compound & symmetry & measured & method & volume [Å³/atom] \\
\hline
CuC$_{2}$N$_{3}$ & Cmcm, orthorhombic & - & rev-vdW-DF2 & 13.6 \\
rhodochrosite (MnCO3) & R-3c & volume = 10.29 Å³/atom (295 K, diffraction) & r2SCAN+U & 10.3 \\
Sr$_{2}$MnTaO$_{6}$ & C2/m, monoclinic & - & r2SCAN+U & 12.5 \\
CdBeTe2 & I-42d & - & HSE06 hybrid DFT & 28.0 \\
KSc$_{2}$F$_{7}$ & Cmmm, orthorhombic & - & r2SCAN meta-GGA & 13.9 \\
alpha-NaFeO2-type SrHfN2 & R-3m & - & HSEsol & 13.9 \\
MgInGaS$_{4}$ & I-4, tetragonal & - & r2SCAN+rVV10 & 23.1 \\
FeVO$_{4}$-II & - & volume = 11.86 Å³/atom (diffraction) & r2SCAN+U & 11.9 \\